DFT results

Al2In2N3P (Cm, monoclinic) by DFT (r2SCAN) → volume 15.1 Å³/atom
MgCu2SiSe2Te2 (Fmm2, orthorhombic) by DFT (r2SCAN) → volume 24.7 Å³/atom
SnVTa (Imma, orthorhombic) by MACE-MPA-0 (machine-learned potential) → volume 17.7 Å³/atom
Ga4AlAs3N2 (C2), at 16 GPa by DFT (PBEsol) → volume 15.1 Å³/atom
Ga3CuNi2 (P-3m1, trigonal) by mBEEF → volume 12.3 Å³/atom
TiNbPtAl3 (Amm2) by DFT (PBEsol) → volume 15.4 Å³/atom
GaNi2Zn (Fm-3m, cubic) by MS2 → volume 11.6 Å³/atom
CuHfGeSi (P4/nmm, tetragonal) by HSEsol → volume 15.3 Å³/atom
GaBr2I (C2/m), at 4 GPa by PET-OMAD-S+D3(BJ) (machine-learned potential) → volume 28.0 Å³/atom
Li2TlAsO4 (I-42m) by DFT (PBEsol) → volume 13.2 Å³/atom
CuLa (R-3m, rhombohedral) by SevenNet-l3i5 (machine-learned potential) → volume 26.1 Å³/atom
CdBe4S2Se3 (Imm2) by DFT (r2SCAN) → volume 18.0 Å³/atom
Pb2Rb2S3 (C2/m, monoclinic) by HISS → volume 34.0 Å³/atom
SnInAg (P4_2/mmc, tetragonal) by MS-B86bl → volume 24.6 Å³/atom
TiRuCN (Amm2, orthorhombic) by r2SCAN+SOC → volume 9.9 Å³/atom
Al2Ag2Se3Te (C2, monoclinic) by DFT (r2SCAN) → volume 26.1 Å³/atom
A15 PtCr3 (Pm-3n, cubic) by SCAN → volume 12.1 Å³/atom; vs experiment: volume 13.08 Å³/atom (diffraction)
GaLiSSe (I2_12_12_1, orthorhombic), -3% biaxial strain parallel to (010) by hybrid DFT (HSE06) → volume 20.9 Å³/atom
Au2AgTeSe3Cl (Cm, monoclinic) by hybrid DFT (HSE06) → volume 28.9 Å³/atom
Cd2ZnS3 (Cmc2_1, orthorhombic) by DFT (PBEsol) → volume 22.7 Å³/atom
Sn3Ge8Pb (P3m1, trigonal), -2.25% biaxial strain parallel to (11-20) by rVV10 → volume 28.7 Å³/atom
In2CrSbO8 (Cmmm, orthorhombic) by hybrid DFT (HSE06) → volume 11.6 Å³/atom
cubic Laves phase Mg2La by optPBE-vdW → volume 28.2 Å³/atom; vs experiment: volume 28.14 Å³/atom (diffraction)
In3SbS3 (Cm, monoclinic) by DFT (r2SCAN) → volume 31.1 Å³/atom
hexagonal La2O3, +2.4% biaxial strain parallel to (10-10) by DFT (r2SCAN) → volume 16.7 Å³/atom; vs experiment: unstrained La2O3 (Ia-3): volume 18.62 Å³/atom (diffraction)
LuBaO2Cl (P4mm, tetragonal) by PET-MAD-S 1.6+D3(BJ) (machine-learned potential) → volume 22.0 Å³/atom
ZrSi7 (Fm-3m) by PET-MAD-S 1.6 (machine-learned potential) → volume 14.8 Å³/atom
Al4NP3 (Amm2, orthorhombic), -0.75% biaxial strain parallel to (001) by GFN1-xTB (tight binding) → volume 19.2 Å³/atom
RuB (P-6m2, hexagonal), -1% biaxial strain parallel to (10-10) by PET-OMAD-S (machine-learned potential) → volume 9.8 Å³/atom
RhPdYMg (F-43m, cubic) by DFT (PBEsol) → volume 17.7 Å³/atom
Nb2Hf2CN3 (P4/mmm, tetragonal) by r2SCAN-L → volume 11.3 Å³/atom
thortveitite-type In2Si2O7, [001] axis strained uniaxially by +2% by DFT (r2SCAN) → volume 12.1 Å³/atom; vs experiment: unstrained In2Si2O7 (C2/m): volume 11.89 Å³/atom (300 K, diffraction)